{"formula": "calcite-type FeBO3", "xc": "RPBE", "computed energy band gap [eV]": 0.93}
{"formula": "elpasolite Cs2NaFeCl6", "case": "on the r2SCAN+U+rVV10 structure", "lab value": "optical gap = 2.48 eV (at 90 K, by optical absorption, on a single crystal)", "xc": "TASK", "computed minimum direct band gap [eV]": 2.22}
{"formula": "titanite-type CaSi2O5", "sg": "C2/c", "lab value": "CaSi2O5 (P-1): formation enthalpy = -2483 kJ/mol (by high-temperature oxide melt calorimetry)", "xc": "B3LYP", "E_form [eV/atom]": -3.05}
{"formula": "YNiGe3", "sg": "Cmmm", "xc": "optB86b-vdW", "mean atomic volume [Å3/atom]": 17.9}
{"formula": "Ti3GeC2 MAX phase", "xc": "optB88-vdW", "E_form [eV/atom]": -0.92}
{"formula": "dwornikite (NiSO4·H2O)", "xc": "revPBE", "computed minimum direct band gap [eV]": 1.63}
{"formula": "anatase TiO2", "lab value": "formation enthalpy = -935 kJ/mol (anatase, 298 K)", "xc": "rVV10", "E_form [eV/atom]": -3.25}
{"formula": "SrO2", "sg": "I4/mmm", "xc": "r2SCAN+rVV10", "cohesive energy per atom [eV/atom]": 4.71}
{"formula": "gold chloride (AuCl3)", "sg": "P2_1/c", "lab value": "a = 6.57, b = 11.04, c = 6.44 Å (X-ray cell quoted from Acta Cryst. 11, on the paper's own axes)", "xc": "r2SCAN+rVV10", "lattice constant a [Å]": 6.447, "lattice parameter b [Å]": 10.945, "unit cell dimension c [Å]": 6.273, "crystallographic angle β [°]": 112.12}
{"formula": "CsBa2SnS4Cl", "sg": "P21/c", "lab value": "volume = 30.44 Å³/atom (153 K, diffraction)", "xc": "revPBE", "mean atomic volume [Å3/atom]": 33.8}
{"formula": "inverse spinel CoFe2O4", "sg": "Imma", "xc": "HSE06", "lattice constant a [Å]": 5.935, "lattice parameter b [Å]": 5.892, "unit cell dimension c [Å]": 8.401}
{"formula": "FeSb2O4", "sg": "P42/mbc", "xc": "PBE0", "remark": "the highest polar mode's", "TO phonon frequency at Γ [1/cm]": 711}